Computed values

DFT (PBE) predicts that ordered Zr₀.₅Ti₀.₅O₂ (Cmmm) ([001] axis strained uniaxially by +0.75%) (remark: without LO-TO splitting) has an ω_max(Γ) of 760 cm-1. When unstrained Zr0.5Ti0.5O2 (zirconium titanate, Zr/Ti disordered, Pbcn) is measured, the highest zone-centre phonon is 790 cm⁻¹ (powder, Raman spectroscopy). GFN1-xTB (tight binding) predicts that 3R-MoSSe (R3m) (-1% biaxial strain in the (0001) plane) (remark: doubtful: it relaxed to a cell whose proportions differ from the given one's by over 8%; without LO-TO splitting) has an ω_max(Γ) of 368 cm-1. Experimentally, MoSSe (P3m1) has a highest zone-centre phonon of 442 cm⁻¹ (film, 1 layer, 10 K, Raman). PBE+D3 predicts that B₂AlP₂As (P3m1) ([0001] axis strained uniaxially by +2.4%) (remark: without LO-TO splitting) has an ω_max(Γ) of 722 cm-1. DFT (PBEsol) predicts that lonsdaleite (C) ((0001) biaxial strain, ε = -2%) (remark: without LO-TO splitting) has an ω_max(Γ) of 1384 cm-1. In experiments on unstrained C (diamond, Fd-3m), the highest zone-centre phonon is 1332 cm⁻¹ (single crystal, T2g, Raman). DFT (PBEsol) predicts that antifluorite Li₂Te (Fm-3m) (under 4 GPa) (remark: without LO-TO splitting) has an ω_max(Γ) of 356 cm-1. PBE+D3(BJ) gives zinc-blende InP (F-43m) (+3% biaxial strain in the (001) plane, other dimensions held) (remark: without LO-TO splitting) an ω_max(Γ) of 274 cm-1. Experiment gives unstrained InP (zinc blende, F-43m) a highest zone-centre phonon of 302 cm⁻¹ (confocal micro-Raman). DFT (PBE) gives AgO (P4₂/mmc) ((001) biaxial strain, ε = -0.8%) (remark: without LO-TO splitting) an ω_max(Γ) of 449 cm-1. DFT (r2SCAN) predicts that Ba₃BPO₃ (P6₃/mmc) ((0001) biaxial strain, ε = +2%) (remark: without LO-TO splitting) has an ω_max(Γ) of 1176 cm-1. DFT (PBE) gives MgGeN₂ (P3m1) (remark: without LO-TO splitting) an ω_max(Γ) of 791 cm-1. DFT (PBEsol) gives Mg₂CdZnO₄ (P4/mmm) ((110) biaxial strain, ε = +1%) (remark: without LO-TO splitting) an ω_max(Γ) of 551 cm-1. SevenNet-l3i5 (machine-learned potential) gives AuBiSe4 (P2/m) (remark: without LO-TO splitting) an ω_max(Γ) of 246 cm-1. DFT (PBEsol) gives corundum-type In₂O₃ ((0001) biaxial strain, ε = -2.4%) (remark: without LO-TO splitting) an ω_max(Γ) of 617 cm-1. Experimentally, In2O3 (R-3c) has a highest zone-centre phonon of 590 cm⁻¹ (the highest Raman-active mode, of Eg symmetry, at room temperature, by Raman scattering, on a powder). PET-OMAD-S (machine-learned potential) gives SiC (P3m1) (remark: without LO-TO splitting) an ω_max(Γ) of 956 cm-1. In experiments on SiC (3C (zinc blende), F-43m), the highest zone-centre phonon is 797.5 cm⁻¹ (292 K, FTIR reflectance). DFT (r2SCAN) predicts that MgTiO₃ (P4mm) (remark: without LO-TO splitting) has an ω_max(Γ) of 829 cm-1. Measurements on MgTiO3 (R-3) find a highest zone-centre phonon of 714 cm⁻¹ (powder, 293 K, Raman spectroscopy). PET-OMAD-S (machine-learned potential) predicts that NbSiC₂ (R3m) (remark: without LO-TO splitting) has an ω_max(Γ) of 720 cm-1. DFT (PBEsol) gives a 2D form of SnTe (remark: without LO-TO splitting) an ω_max(Γ) of 166 cm-1. PET-OMat-S+D3(BJ) (machine-learned potential) gives Ga₂SiTe (P3m1) (biaxially strained by +2% in the (0001) plane, cell otherwise fixed) (remark: without LO-TO splitting) an ω_max(Γ) of 344 cm-1. EAM (force field) gives CoCu (P-6m2) (remark: without LO-TO splitting) an ω_max(Γ) of 294 cm-1. DFT-LDA gives ordered Sn₀.₅Si₀.₅O₂ (Cmmm) (remark: without LO-TO splitting) an ω_max(Γ) of 848 cm-1. GFN1-xTB (tight binding) predicts that CuPt-ordered Ga₀.₅Al₀.₅As (uniaxially strained by +1.5% along [0001], zero transverse strain) (remark: without LO-TO splitting) has an ω_max(Γ) of 314 cm-1. DFT (PBEsol) gives TaAl (P4/mmm) (uniaxially strained by +2% along [001], zero transverse strain) (remark: without LO-TO splitting) an ω_max(Γ) of 282 cm-1. DFT (r2SCAN) predicts that Al₃P₂As (P3m1) (remark: without LO-TO splitting) has an ω_max(Γ) of 443 cm-1. DFT (PBEsol) predicts that rock salt BaSe ([111] axis strained uniaxially by +1.2%) (remark: without LO-TO splitting) has an ω_max(Γ) of 107 cm-1. Measurements on unstrained BaSe (Fm-3m) find a highest zone-centre phonon of 100 cm⁻¹ (infrared reflection TO mode). DFT (PBEsol) gives LaLuO₃ (P3m1) ((0001) biaxial strain, ε = +0.8%) (remark: without LO-TO splitting) an ω_max(Γ) of 529 cm-1.